## (C3H3N3)2(I2) (P-1)
r2SCAN+D4 results
volume per atom: 14.9 A^3/atom

## tetragonal TlCu4S3 (P4/mmm, no. 123)
HSE06 results
volume per atom: 17.8 A^3/atom

## tetragonal Li2CrO4 (dilithium chromate) (I-42d, no. 122)
r2SCAN+U results
volume per atom: 11.5 A^3/atom
observed: Li2CrO4 (R-3): volume = 12.68 Å³/atom (diffraction)

## rhombohedral Ti2Co5Be3 (R-3m, no. 166)
r2SCAN results
volume per atom: 10.2 A^3/atom

## orthorhombic CsAuBiAs (Cmc21, no. 36)
r2SCAN+rVV10 results
volume per atom: 33.4 A^3/atom

## hexagonal USeS (P-62m, no. 189)
r2SCAN results
volume per atom: 22.1 A^3/atom

## cubic MgCr2O4 (magnesium chromite) (Fd-3m, no. 227)
PBE results
volume per atom: 10.5 A^3/atom
observed: volume = 10.33 Å³/atom (diffraction)

## hexagonal BaAuSi (P63/mmc, no. 194)
r2SCAN results
volume per atom: 27.2 A^3/atom